First-principles data

| compound | symmetry | experiment | theory | magnetization M [μB per atom] |
|---|---|---|---|---|
| CrB-type YSi | - | - | DFT (r2SCAN) | 0.00 |
| rock-salt TaC | Fm-3m | - | DFT (PBEsol) | 0.00 |
| RbSeO$_2$F | Pnma | - | r2SCAN+rVV10 | 0.00 |
| ScPd$_2$In$_2$ | P-3m1 | - | DFT (r2SCAN) | 0.00 |
| LiCrGeO$_4$ | P4$_1$22 | - | DFT (r2SCAN) | 0.00 |
| VPt$_3$ | Pm-3m | saturation moment per atom 0.025 μB (4.2 K, high-field magnetization to 150 kOe) | DFT (r2SCAN) | 0.35 |
| ordered AgIn$_{0.5}$Ga$_{0.5}$TeSe | C2 | - | r2SCAN+rVV10 | 0.00 |
| Sc2OsPt | Fm-3m | - | r2SCAN+rVV10 | 0.00 |
| TiIrBe$_2$ | Fm-3m | - | DFT (r2SCAN) | 0.00 |
| γ-GaSe | R3m | - | r2SCAN+D4 | 0.00 |
| TiGaSi | Cmcm | - | DFT (r2SCAN) | 0.00 |
| CaCu5-type SrCu5 | P6/mmm | - | DFT (r2SCAN) | 0.00 |